At the PET-OMat-S (machine-learned potential) level, monoclinic potassium tetrachloroaurate(III) (space group P2₁/c, #14) shows an energy of formation of -1.13 eV/atom. Measurements on it find a formation enthalpy of -609 kJ/mol (isoperibol solution calorimetry).
At the PBEsol level, hexagonal CaLaPd₄Ge₂ (space group P6̄m2, #187) shows an energy of formation of -0.75 eV/atom.
At the HSE06 level, YAuSi (space group P-6m2) (remark: doubtful: it includes the strain energy of another functional's geometry) shows an energy of formation of -0.89 eV/atom.
At the vdW-DF3-opt1 level, tetragonal Hf₃In₄ (space group P4/mbm, #127) (remark: doubtful: it includes the strain energy of another functional's geometry) shows an energy of formation of -0.07 eV/atom.
According to MACE-MPA-0 (machine-learned potential), orthorhombic SnGe₃Te₄ (space group Cmc2₁, #36) (remark: doubtful: it includes the strain energy of another functional's geometry) has an energy of formation of -0.12 eV/atom.
At the MACE-MPA-0 (machine-learned potential) level, tetragonal Ba₅CaMg₄ (space group P4/mmm, #123) shows an energy of formation of -0.04 eV/atom.
At the r2SCAN+rVV10 level, rhombohedral Ca₄Tl₄S₄BrCl₃ (space group R3m, #160) shows an energy of formation of -1.82 eV/atom.
According to SOGGA11, Cu2In3Ga3P4S4 (space group I222) has an energy of formation of -0.32 eV/atom.
According to PET-OMAD-S (machine-learned potential), tetragonal Sr₂Pd₄As₃ (space group I4̄m2, #119) has an energy of formation of -0.80 eV/atom.
According to SevenNet-0 (machine-learned potential), rhombohedral Li₂BaMg₂Si₂ (space group R3̄m, #166) has an energy of formation of -0.32 eV/atom.
According to PET-OMAD-S (machine-learned potential), rhombohedral In₂Al₃P₅ (space group R3m, #160) has an energy of formation of -0.40 eV/atom.
At the r²SCAN level, AgAu3Sb4Te4 (space group Cm) shows an energy of formation of -0.03 eV/atom.
According to rev-vdW-DF2, Al2Se5 (space group Cc) has an energy of formation of -0.60 eV/atom.
At the SCAN+rVV10 level, trigonal Al₃BN₂P₂ (space group P3m1, #156) (remark: doubtful: it includes the strain energy of another functional's geometry) shows an energy of formation of -0.84 eV/atom.
According to LDA, Ta4C2Se3S (space group Pm) (remark: doubtful: it includes the strain energy of another functional's geometry) has an energy of formation of -0.90 eV/atom.
At the PBEsol level, monoclinic Sc₃Hf₂N₄ (space group C2/m, #12) shows an energy of formation of -1.83 eV/atom.